First-principles data

Compound; Space group; System; Theory; Remark; Result; measured
Bi₂FeAlO₆; R3; (112̄0)-plane biaxial strain: +1.6%; MACE-MPA-0 (machine-learned potential); -; mean atomic volume 12.6 Å³ per atom; -
Zn₂SSe; P3m1; (0001)-plane biaxial strain: -1.5%; PET-MAD-S 1.6 (machine-learned potential); -; mean atomic volume 20.7 Å³ per atom; -
TiS2; P-3m1; +3% biaxial strain in the (0001) plane, other dimensions held; LDA; doubtful; density of states within about 0.2 eV of the Fermi energy 0.169 states/eV per atom; -
rubidium graphite; P6/mmm; -; PBE; -; mean atomic volume 13.9 Å³ per atom; -
EuNi₂Al₃; Cmcm; -; PBE+U; -; "cell length a 10.34 Å; b lattice parameter 7.776 Å; lattice parameter c 5.138 Å"; -
InGa3TeSe3; P3m1; -; PBE+D3; doubtful: the gap is so narrow that the bands may be inverted; mh* (harmonic average over directions) 0.093 mₑ; -
CdZn₃O₄; Amm2; -; PBE; -; electron effective mass 0.10 mₑ; -
SnSiO4; P2; +2.4% biaxial strain in the (100) plane; PBEsol; -; "mh* (harmonic average over directions) 4.382 mₑ; energy relative to the unstrained structure 2.009 meV per atom; average in-plane stress (tensile positive) 1.255 GPa"; -
PTaBr₈; P2/m; -; HSE06@PBE; -; theoretical Eg^dir 1.140 eV; -
Zn₄InGaO₇; P6₃/mmc; (0001)-plane biaxial strain: -1.2%; PET-OMat-S (machine-learned potential); -; "energy relative to the unstrained structure 2.754 meV per atom; average in-plane stress (tensile positive) -3.046 GPa"; -
NaMnFeF₆; P321; -; r²SCAN; -; largest single-site spin moment (m_max) 4.580 μB; ordered moment 4.7 μB (for Mn, 2 K, neutron powder diffraction)
SiGe; P6₃/mmc; -; LDA; doubtful: it includes the strain energy of another functional's geometry; relative total energy (P3m1 phase taken as zero) 262.0 meV per atom; -
IrNi₃GeSi₃; Pm; -; LDA; -; density of states within about 0.2 eV of the Fermi energy 0.272 states/eV per atom; -
tetragonal tungsten trioxide; P4/nmm; -; PBE+SOC; doubtful; mh* (harmonic average over directions) 1.690 mₑ; -
α-cristobalite silica; -; uniaxial strain ∥ [110]: +1%; PBE; -; "energy relative to the unstrained structure 0.128 meV per atom; uniaxial stress (+ tensile, − compressive) 0.557 GPa"; -
B₄SbP₃; P4̄3m; -; GFN1-xTB (tight binding); -; "hardness (Vickers, empirical estimate) 17.31 GPa; longitudinal wave speed cL in a polycrystal 8.578 km/s; polycrystalline transverse sound velocity 5.289 km/s; elastic-constant Debye temperature TD 737.6 K"; -